First-principles data

L12 Pt₃Fe ((001)-plane biaxial strain: +1.6%, cell clamped out of plane) was studied in hybrid DFT (HSE06) (remark: not the ground state), where its magnetic moment per atom equals 1.34 Bohr magnetons per atom. In experiments on unstrained Pt3Fe (disordered, Fm-3m), the saturation moment per atom is 1 μB (disordered by plastic deformation, 24.9 at.% Fe). orthorhombic Sn₂Fe₉Si in Immm was studied in DFT (PBEsol), where its magnetic moment per atom equals 1.45 Bohr magnetons per atom. Within r²SCAN+rVV10, monoclinic CoGe₂I₆ in C2/m is found to have a magnetic moment per atom of 0.33 Bohr magnetons per atom. orthorhombic VZrN₂ in Pmma was studied in DFT (r2SCAN), where its magnetic moment per atom equals 0.31 Bohr magnetons per atom. tetragonal Bi₂Mn₂Ba in I4/mmm (pressure: 0.5 GPa) was studied in optB86b-vdW, where its magnetic moment per atom equals 0.00 Bohr magnetons per atom. Within DFT (r2SCAN), cubic Fe₂Pr in Fd3̄m (remark: doubtful: the run may have ended in a false, metastable or unconverged electronic or spin state) is found to have a magnetic moment per atom of 1.99 Bohr magnetons per atom. CoPt3 in Pm-3m (+2.4% shear strain between [110] and [001]) was studied in DFT (LDA), where its magnetic moment per atom equals 0.63 Bohr magnetons per atom. Experiment gives unstrained Co0.25Pt0.75 (Pm-3m) a saturation moment per atom of 0.61 μB. Within r²SCAN-L, tetragonal Ni₂PtCoN in P4/mmm (remark: not the ground state) is found to have a magnetic moment per atom of 0.01 Bohr magnetons per atom. Within TM, tetragonal Ir₄NiCo in P4/mmm is found to have a magnetic moment per atom of 0.21 Bohr magnetons per atom. Zr3Ir6Fe2Co in C2/m was studied in vdW-DF-cx, where its magnetic moment per atom equals 0.33 Bohr magnetons per atom. tetragonal V₃NbY₄Si₄ in I4̄2m was studied in BEEF-vdW, where its magnetic moment per atom equals 0.06 Bohr magnetons per atom. Within DFT (r2SCAN), Cu10CoNi in I4/mmm is found to have a magnetic moment per atom of 0.21 Bohr magnetons per atom. Within TPSS, Cr2PdNi3P3 in Amm2 is found to have a magnetic moment per atom of 0.51 Bohr magnetons per atom. NiPt5Fe2 in I4/mmm (-3.6% biaxial strain in the (001) plane) was studied in DFT (LDA), where its magnetic moment per atom equals 1.05 Bohr magnetons per atom. tetragonal CrTa₃ in P4/mmm (at the lattice parameters of Ta₃W) was studied in DFT (LDA), where its magnetic moment per atom equals 0.00 Bohr magnetons per atom. monoclinic H₄CrO₂Br₂ in C2/m was studied in AM05+U+SOC, where its magnetic moment per atom equals 0.44 Bohr magnetons per atom.